compound; space group; case; theory; remark; result; measured
intermetallic AgCuPdSn; Pm; -; PBE; -; volume 17 A^3/atom; -
GaS; -; sheet, two layers, parallel, S over Ga; rev-vdW-DF2; -; bilayer binding energy 0.255 J/m²; -
zinc-blende AlAs; F-43m; -; RPBE+D3(BJ); -; directionally averaged hole effective mass (harmonic mean) 0.234 m_0; -
SnPbSSe; P3m1; 1 + 1 superlattice; vdW-DF-cx; doubtful: it includes the strain energy of another functional's geometry; ΔEf -0.6 eV per atom; -
titanium monoselenide (TiSe); Pnma; -; PET-OMat-S (machine-learned potential); -; volume 18 A^3/atom; volume = 17.56 Å³/atom (diffraction)
TiSSe; -; freestanding sheet, double layer, interlayer rotation 180°, S at the Se top site; rev-vdW-DF2; -; calculated band gap Eg 0.0 eV; -
In4Al2PNSb4; P-4m2; 1:1 superlattice; r2SCAN+D3(BJ); -; D(E) averaged from about 0.4 eV below to about 0.4 eV above EF 0.096 states/eV per atom; -
Al3PAsSb; Cm; -; PET-MAD-S 1.6 (machine-learned potential); -; volume 24 A^3/atom; -
B2S2Te; -; freestanding sheet, bilayer, parallel stacking, S above subsurface S; LDA; -; D(E) averaged from about 0.2 eV below to about 0.2 eV above EF 0.318 states/eV per atom; -
intermetallic NbWMo; Fmm2; -; LDA; -; "calculated density 13.03 g/cc; mean nearest-neighbor separation 2.701 Å; lattice constant a 3.159 Å; b lattice parameter 4.487 Å; c-axis length 13.40 Å; average distance from Nb to its 8 nearest neighbors 2.754 Å"; -
D019 Ti3Ga; -; -; PBEsol; -; calculated band gap Eg 0.0 eV; -
intermetallic PdAuCu2Sn4; P2/m; 1:1 superlattice; PET-MAD-S 1.6 (machine-learned potential); -; ΔEf -0.1 eV per atom; -
ZnGeAsP; P-4; 2:2 superlattice; PBEsol; -; volume 21 A^3/atom; -
Ga2AlBP4; Pm; -; RPBE; -; directionally averaged hole effective mass (harmonic mean) 0.296 m_0; -
TaSnC2; P63mc; -; PBEsol; -; ΔEf 0.5 eV per atom; -
ordered Hf0.5Ti0.5NbSi4; Amm2; -; PBEsol; -; "lattice constant a 7.189 Å; b lattice parameter 3.565 Å; c-axis length 13.85 Å; calculated density 5.959 g/cc; mean nearest-neighbor separation 2.510 Å; average distance from Nb to its 10 nearest neighbors 2.703 Å"; -
HfMoCN; P-3m1; 2:2 superlattice; LDA; -; D(E) averaged from about 0.4 eV below to about 0.4 eV above EF 0.575 states/eV per atom; -
bismuth(III) telluride (Bi2Te3); -; freestanding sheet, bilayer, parallel stacking, Te above subsurface Te; RPBE+D3; -; IP 4.9 eV; -
Co2SSe; P-6m2; -; PBEsol; -; D(E) averaged from about 0.4 eV below to about 0.4 eV above EF 0.890 states/eV per atom; -
AgCu3Ni2AlSn; Pmm2; 1:1 superlattice; LDA; -; D(E) averaged from about 0.4 eV below to about 0.4 eV above EF 0.473 states/eV per atom; -
intermetallic AgLi2Bi; Fm-3m; -; r2SCAN+D3(BJ); doubtful: the cell's symmetry or starting geometry may have kept it from a lower structure; D(E) averaged from about 0.4 eV below to about 0.4 eV above EF 0.237 states/eV per atom; -
BiSbSeTe2; -; sheet, two layers, turned 180°, Te over Se; HSE03; -; calculated lowest direct bandgap 0.795 eV; -
Sn2Ge2SSe3; Pm; 4 + 4 superlattice; LDA; -; calculated band gap Eg 0.5 eV; -
Hf2TaNbC2N2; R3m; 1 + 1 superlattice; PBE; -; "calculated density 12.28 g/cc; mean nearest-neighbor separation 2.241 Å; lattice constant a 3.192 Å; c-axis length 31.40 Å; average distance from Nb to its 6 nearest neighbors 2.256 Å; average distance from Ta to its 6 nearest neighbors 2.242 Å"; -
manganese silver zinc nitride Mn6AgZnN2; P4/mmm; -; PBEsol; -; ΔEf -0.2 eV per atom; -
PdRuNi2Ge2Si2; Pm; 1:1 superlattice; PBE; -; bulk modulus 156 GPa; -
ordered Hf0.5Ti0.5N; P-6m2; -; LDA; -; calculated band gap Eg 0.0 eV; -
ordered InP0.5As0.5; P-4m2; -; PET-MAD-S 1.6 (machine-learned potential); -; volume 27 A^3/atom; -
potassium tin phosphide KSnP; P63mc; -; PBEsol; doubtful; effective mass of electrons 0.31 m_0; -
ordered Zr0.5Ti0.5Si; P21/m; 2:2 superlattice; PET-OMat-S (machine-learned potential); -; bulk modulus 141 GPa; -
intermetallic Ni3Sn2Bi2; Cm; -; PBEsol; -; "lattice constant a 12.43 Å; b lattice parameter 4.108 Å; c-axis length 5.376 Å; calculated density 10.41 g/cc; mean nearest-neighbor separation 2.620 Å; conventional-cell β 105.1 °"; -
Ge2Sb2S5; -; sheet, two layers, parallel, S over a deeper S; rev-vdW-DF2; -; calculated band gap Eg 0.5 eV; -